Calculated properties

RbAcSe₂ (space group P6₃/mmc) | PBEsol | wavenumber of the lowest-lying optical phonon at the Brillouin zone centre (negative if imaginary) 25.89 cm⁻¹ | ⟨ε∞⟩ 5.030 | isotropically averaged refractive index n(λ → ∞) 2.243 | optical anisotropy Δn (ne − no) -0.252
SNF (space group P4̄2₁c) | rVV10 | wavenumber of the lowest-lying optical phonon at the Brillouin zone centre (negative if imaginary) 48.50 cm⁻¹
n = 2 Ruddlesden–Popper Sr₃Ti₂O₇, biaxially strained by +1.6% in the (001) plane | r2SCAN+D3(BJ)-ATM | wavenumber of the lowest-lying optical phonon at the Brillouin zone centre (negative if imaginary) -87.06 cm⁻¹ | ⟨ε∞⟩ 4.890 | isotropically averaged refractive index n(λ → ∞) 2.211 | optical anisotropy Δn (ne − no) -0.028; vs measured: unstrained Sr3Ti2O7 (I4/mmm): electronic permittivity 4.7 (powder, infrared reflectivity fit)
Zn₂AlNO₂ (space group Cmc2₁) | r2SCAN+D3(BJ) | wavenumber of the lowest-lying optical phonon at the Brillouin zone centre (negative if imaginary) 115.9 cm⁻¹ | ⟨ε∞⟩ 4.111 | isotropically averaged refractive index n(λ → ∞) 2.027
Cd2SnPbGe2P2As2 (space group P1) | r2SCAN | wavenumber of the lowest-lying optical phonon at the Brillouin zone centre (negative if imaginary) 37.02 cm⁻¹
cubic aluminum antimonide, uniaxially strained by +2% along [110], zero transverse strain | r2SCAN | wavenumber of the lowest-lying optical phonon at the Brillouin zone centre (negative if imaginary) 305.7 cm⁻¹
Ti₈Mo₂NiPt (space group I4/mmm) | EAM (force field) | wavenumber of the lowest-lying optical phonon at the Brillouin zone centre (negative if imaginary) 60.52 cm⁻¹
3R-tungsten disulfide (space group R3m), under 1 GPa | rev-vdW-DF2 | wavenumber of the lowest-lying optical phonon at the Brillouin zone centre (negative if imaginary) 293.3 cm⁻¹ | mean phonon thermal conductivity κph at a temperature of 300 K 121.2 W/m·K | κ_lat ⊥ c at 300 K 179.4 W/m·K | κph ∥ c at 300 K 4.955 W/m·K | lattice thermal conductivity (κxx + κyy + κzz)/3 at 300 K with one isotope per element 168.6 W/m·K; vs measured: WS2 (P63/mmc) at ambient pressure: thermal conductivity 53 W/(m K) (bilayer), thermal conductivity 124 W/(m K) (in the basal plane, 295 K), thermal conductivity 1.7 W/(m K) (along c, 295 K)
EuPtSn₂Si (space group I4mm) | HISS | wavenumber of the lowest-lying optical phonon at the Brillouin zone centre (negative if imaginary) 73.83 cm⁻¹
ordered In₀.₂₅Al₀.₇₅P₀.₇₅Sb₀.₂₅ (space group P3m1), lattice parameters set to InGa₃P₃Sb values | SevenNet-0 (machine-learned potential) | wavenumber of the lowest-lying optical phonon at the Brillouin zone centre (negative if imaginary) 48.04 cm⁻¹
CaY3Pt4Mg2 (space group C2) | PBEsol | wavenumber of the lowest-lying optical phonon at the Brillouin zone centre (negative if imaginary) 65.86 cm⁻¹
Ta₂Pb (space group I4/mmm), biaxially strained by -3.6% in the (110) plane | HSE06 | wavenumber of the lowest-lying optical phonon at the Brillouin zone centre (negative if imaginary) 118.0 cm⁻¹